With hybrid DFT (HSE06), we obtain for GaAuSrN [P4/nmm, tetragonal] (remark: doubtful: it includes the strain energy of another functional's geometry) an enthalpy of formation of -0.48 eV/atom. With DFT (r2SCAN), we obtain for CuIn$_2$Pt$_3$ [P-3m1, trigonal] a mean density of states in a window of roughly ±0.2 eV centred on E$_F$ of 0.374 states/eV per atom, an intraband plasma frequency ω$_p$ (isotropic average) of 5.632 eV, an intraband plasma frequency ω$_p$ (E ∥ ab) of 5.443 eV, a ħω_p,c of 5.993 eV, a mean ρ$_0$ × λ over crystal directions of 12.68 10⁻¹⁶ Ω m² and an in-plane ρ$_0$ × λ (⊥ c) of 12.52 10⁻¹⁶ Ω m². Calculations on Pt$_5$MgP [P4/mmm, tetragonal] with hybrid DFT (HSE06) (remark: without LO-TO splitting) yield a highest Γ-point phonon frequency of 339 cm⁻¹. With HISS, we obtain for GdVO4 [P4/nbm] (-2% uniaxial strain along [110]) a computed bandgap energy of 4.52 eV. Calculations on W$_3$GeO$_8$ [Immm, orthorhombic] with DFT (LDA) yield a mean density of states in a window of roughly ±0.4 eV centred on E$_F$ of 0.343 states/eV per atom. Calculations on SnV$_3$O$_8$ [Immm, orthorhombic] with DFT (PBEsol) yield a cell volume per atom of 10.3 Å³/atom. With DFT (r2SCAN), we obtain for CuSrTeF [P4/nmm, tetragonal] a direction-averaged optical dielectric constant of 6.031 and a static refractive index n(0) averaged over directions of 2.456. Calculations on Ru$_2$Nb$_2$CN [Pm, monoclinic] with r²SCAN+SOC yield a cell volume per atom of 12.6 Å³/atom. Calculations on Au$_3$CaSi [I4mm, tetragonal] with hybrid DFT (HSE06) (remark: doubtful: it relaxed to a cell whose proportions differ from the given one's by over 8%) yield a mean density of states in a window of roughly ±0.2 eV centred on E$_F$ of 0.287 states/eV per atom. With DFT (r2SCAN), we obtain for MgSiPSb [Cc] a crystallographic density D$_x$ of 3.397 g/cm3, an average nearest-neighbor distance ⟨d$_{NN}$⟩ of 2.411 angstrom, a lattice parameter along the a axis of 8.570 angstrom, a cell length b of 8.584 angstrom, a lattice constant c of 6.796 angstrom and an angle between the a and c axes of the conventional cell of 126.7 degrees. With SCAN+rVV10, we obtain for Zn$_3$BeSSe$_3$ [P3m1, trigonal] a cell volume per atom of 20.2 Å³/atom. Calculations on Au$_3$W [P6$_3$/mmc, hexagonal] with DFT (PBEsol) yield a mean density of states in a window of roughly ±0.2 eV centred on E$_F$ of 0.886 states/eV per atom. With DFT (r2SCAN), we obtain for Ti2NbNi [P4/mmm] a cell volume per atom of 15.3 Å³/atom. Calculations on Au$_2$CaF$_8$ [C2/m, monoclinic] with r²SCAN+rVV10 yield a cell volume per atom of 15.2 Å³/atom. With DFT (r2SCAN), we obtain for Sc$_3$RhS$_6$ [R-3, rhombohedral] (remark: doubtful) a direction-averaged optical dielectric constant of 11.17 and a static refractive index n(0) averaged over directions of 3.343. Calculations on Cu$_2$LuLaO$_2$Se$_2$ [P4mm, tetragonal] with TASK yield a computed bandgap energy of 2.21 eV. With PET-OMat-S (machine-learned potential), we obtain for GaAl$_2$Pt$_3$Y$_6$ [C2, monoclinic] an isotropic shear modulus μ (Hill approximation) of 21.21 GPa, a VRH-averaged elastic modulus E of 58.23 GPa, a highest Gamma-point phonon wavenumber of the calculated cell of 283.2 cm⁻¹, a Hill-averaged Poisson ratio of 0.372, a longitudinal wave speed c$_L$ in a polycrystal of 3.765 km/s and a polycrystalline transverse sound velocity of 1.698 km/s. Calculations on Bi$_2$Li$_2$Rb$_3$K [Pm, monoclinic] with HISS yield a cell volume per atom of 40.5 Å³/atom. Calculations on Mo$_3$Ti$_3$Sb$_2$ [R32, rhombohedral] with DFT (PBEsol) yield a cell volume per atom of 16.3 Å³/atom. Experiment gives W2C (hexagonal) a band gap of 0 eV (a metal, no gap). Calculations on W$_2$C [R-3m, rhombohedral] with hybrid DFT (HSE06) yield a computed bandgap energy of 0.00 eV. Calculations on ScInPbBr6 [P312] with hybrid DFT (HSE06) yield a lattice parameter along the a axis of 7.442 angstrom, a lattice constant c of 7.084 angstrom, a crystallographic density D$_x$ of 4.137 g/cm3 and an average nearest-neighbor distance ⟨d$_{NN}$⟩ of 2.783 angstrom. With TASK, we obtain for Ca4Bi2O [I4/mmm] a computed bandgap energy of 1.94 eV. With DFT (r2SCAN), we obtain for MgNaBN$_2$ [I-4m2, tetragonal] a direction-averaged optical dielectric constant of 2.911, a static refractive index n(0) averaged over directions of 1.706 and a double refraction (n$_e$ − n$_o$) of 0.203. With DFT (PBEsol), we obtain for CaRb$_2$Cl$_2$I$_2$ [I4/mmm, tetragonal] a Debye temperature (elastic) of 151.8 K. With hybrid DFT (HSE06), we obtain for HfCo3B [Pm-3m] a lowest zone-center optical phonon frequency (negative if imaginary) of 140.6 cm⁻¹. Calculations on Cd$_2$Ba [Fd-3m, cubic] with DFT (PBEsol) yield an intraband plasma frequency ω$_p$ (isotropic average) of 4.044 eV, a mean ρ$_0$ × λ over crystal directions of 12.75 10⁻¹⁶ Ω m², a Hill-averaged Poisson ratio of 0.328, a longitudinal wave speed c$_L$ in a polycrystal of 2.745 km/s, a polycrystalline transverse sound velocity of 1.389 km/s and a Debye temperature (elastic) of 151.2 K. Calculations on Ti$_4$Si$_2$CN [P-3m1, trigonal] with PET-OMat-S (machine-learned potential) yield an enthalpy of formation of -1.03 eV/atom. Experimentally, ZnS (P63mc) has a volume of 19.81 Å³/atom (diffraction). With PET-OMAD-S (machine-learned potential), we obtain for hexagonal ZnS a cell volume per atom of 19.2 Å³/atom. Calculations on WMo6 [R-3m] with r²SCAN+D3(BJ) yield a mean density of states in a window of roughly ±0.2 eV centred on E$_F$ of 0.541 states/eV per atom. Calculations on TaNbS$_3$Te [P3m1, trigonal] with r²SCAN+D3(BJ) yield an enthalpy of formation of -1.04 eV/atom. With DFT (r2SCAN), we obtain for GaCs$_2$F$_5$ [P4/mmm, tetragonal] a lowest zone-center optical phonon frequency (negative if imaginary) of 54.58 cm⁻¹, a direction-averaged optical dielectric constant of 2.043, a static refractive index n(0) averaged over directions of 1.429 and a double refraction (n$_e$ − n$_o$) of 0.034. Calculations on Pb$_3$Sr$_2$BaS$_6$ [C2/m, monoclinic] with DFT (LDA) yield a computed minimum direct energy gap of 1.565 eV.